First-principles data

When zinc-blende ZnTe (uniaxial strain ∥ [110]: +3%, transverse dimensions constant) is calculated with PBE+D3(BJ), the energy relative to the unstrained structure is 5.404 meV per atom and the applied uniaxial stress (σ > 0 for tension) is 2.354 GPa.

When AlMoRuAu [F-43m, #216] (at a pressure of 2 GPa) is calculated with DFT-PBE, the lattice constant a is 6.279 Å, the mass per unit volume is 11.30 g/cm^3, the mean NN distance is 2.719 Å and the avg. NN distance at the Al site (8 neighbors) is 2.719 Å.

When GaAl2B2As5 [Imm2] (-2% uniaxial strain along [100]) is calculated with mBJ, the electron band mass is 0.39 m0.

When cubic BZO [Pm-3m, #221] (initial space group P4mm) is calculated with DFT-PBEsol, the polycrystalline shear modulus in the Voigt-Reuss-Hill approximation is 98.99 GPa, the VRH Young's modulus is 247.0 GPa, the C11 is 322.5 GPa, the C12 is 83.17 GPa and the C44 is 87.17 GPa. When BaZrO3 (Pm-3m) is measured, the shear modulus is 103 GPa and the Young's modulus is 243 GPa.

We ran DFT-PBE on arsenopyrite iron sulfarsenide ((100) plane strained biaxially by -1.5%) (remark: doubtful) and found that its cell volume per atom is 14.1 Å³ per atom. As measured, unstrained FeAsS (P21/c) has a volume of 14.62 Å³/atom (diffraction).

When zirconium mononitride [P63/mmc, #194] ((0001) plane strained biaxially by -1%) is calculated with CHGNet 0.3.0 (machine-learned potential) (remark: without LO-TO splitting), the highest phonon wavenumber at q = 0 (without LO–TO splitting) is 471 1/cm.

We ran MACE-MPA-0 (machine-learned potential) on Zr3Co2Ni2Si5 [Pmm2, #25] (remark: without LO-TO splitting) and found that its highest phonon wavenumber at q = 0 (without LO–TO splitting) is 326 1/cm.

When ThZr2O6 [P-31m, #162] is calculated with DFT-PBEsol, the formation enthalpy is -3.53 eV atom⁻¹.

We ran MACE-MPA-0 (machine-learned potential) on HfZrGe2O8 [C2/m, #12] (uniaxial strain ∥ [010]: +1.5%, transverse dimensions constant) and found that its energy relative to the unstrained structure is 3.109 meV per atom and its applied uniaxial stress (σ > 0 for tension) is 5.741 GPa.

When Cd4MgTe5 [R3m, #160] is calculated with DFT-PBEsol, the cell volume per atom is 34.1 Å³ per atom.

When rutile VO2 [P42/mnm] is calculated with DFT-PBE, the near-Fermi-level density of states (DOS, window half-width ≈ 0.2 eV) is 0.511 states/eV per atom, the spin polarization around the Fermi energy is 96.66 % and the max. atomic spin moment ms is 1.051 μB.

We ran DFT-PBE on Hf2TiCN2 [Pm, #6] and found that its near-Fermi-level density of states (DOS, window half-width ≈ 0.4 eV) is 0.308 states/eV per atom.

We ran DFT-PBEsol on CeLaSb2Te2 [P4mm, #99] (-1% axial strain in the [100] direction) and found that its magnetic moment is 0.10 Bohr magnetons per atom.

We ran DFT (LDA) on La3YFe4O12 [Im-3m, #229] and found that its near-Fermi-level density of states (DOS, window half-width ≈ 0.4 eV) is 0.518 states/eV per atom, its spin polarization around the Fermi energy is -67.28 % and its max. atomic spin moment ms is 2.212 μB.

When Sn2STe [P4/mmm, #123] (at a pressure of 0.5 GPa) is calculated with MACE-MPA-0 (machine-learned potential), the cell volume per atom is 28.8 Å³ per atom.

When PbSnCTe [R3m, #160] is calculated with r²SCAN+rVV10, the near-Fermi-level density of states (DOS, window half-width ≈ 0.2 eV) is 0.325 states/eV per atom.

We ran DFT-PBE on InGaScN3 [I4mm, #107] and found that its calculated minimum direct energy gap is 0.646 eV.

When MgZn2O3 [Cc, #9] is calculated with DFT-PBE (remark: doubtful: it includes the strain energy of another functional's geometry), the total energy with respect to the Imm2-ordered phase is 0.004 meV per atom.

We ran rVV10 on LuSBr [Pmmn, #59] and found that its calculated bandgap is 2.66 eV.

When YInGaN3 [C2/m] is calculated with DFT-PBE, the electron band mass is 0.11 m0.

We ran r²SCAN+rVV10 on SnGeO2 [P4/nmm] (+1.5% biaxial strain in the (001) plane) and found that its cell volume per atom is 15.7 Å³ per atom.

We ran DFT-PBEsol on BaSrHf2O6 [P4/mmm, #123] (remark: doubtful) and found that its directionally averaged hole effective mass (harmonic mean) is 1.181 m0.

We ran hybrid DFT (HSE06) on MnAs2O6 [P-31m, #162] and found that its magnetic moment is 0.56 Bohr magnetons per atom.

We ran SevenNet-0 (machine-learned potential) on La3ScIn4 [I4mm, #107] (remark: without LO-TO splitting) and found that its highest phonon wavenumber at q = 0 (without LO–TO splitting) is 111 1/cm.

We ran GFN1-xTB (tight binding) on Al3P2As [P3m1] and found that its polycrystalline shear modulus in the Voigt-Reuss-Hill approximation is 34.44 GPa, its VRH Young's modulus is 88.65 GPa, its C11 is 123.4 GPa, its C12 is 46.51 GPa, its C13 is 38.38 GPa and its C33 is 131.3 GPa.

We ran DFT-PBEsol on nickel monoaluminide [R-3m, #166] (remark: without LO-TO splitting) and found that its highest phonon wavenumber at q = 0 (without LO–TO splitting) is 357 1/cm.

We ran PBE+D3(BJ) on simple cubic antimony and found that its cell volume per atom is 28.8 Å³ per atom. Experimentally, it has a volume of 31.55 Å³/atom (diffraction).

We ran DFT-PBEsol on Ta3Nb3C2N4 [Cm, #8] (at a pressure of 7.5 GPa) and found that its lattice constant a is 12.01 Å, its unit-cell parameter b is 2.976 Å, its lattice constant c is 7.465 Å, its mass per unit volume is 12.03 g/cm^3, its mean NN distance is 2.172 Å and its minimum distance from Nb to its nearest neighbors is 2.157 Å.

We ran DFT-PBEsol on AuAgSc2 [Fm-3m, #225] and found that its mass per unit volume is 8.591 g/cm^3, its mean NN distance is 2.915 Å, its lattice constant a is 6.733 Å and its avg. NN distance at the Sc site (8 neighbors) is 2.915 Å.

When ZnCd2F2Br4 [Immm, #71] is calculated with DFT-PBEsol, the cell volume per atom is 27.0 Å³ per atom.

We ran HSE06@PBE on Be3CdO4 [Pm] and found that its calculated bandgap is 3.39 eV.

When magnesium sulphide [P63mc, #186] ((0001) plane strained biaxially by -1.5%) is calculated with r²SCAN+D4, the electron band mass is 0.28 m0.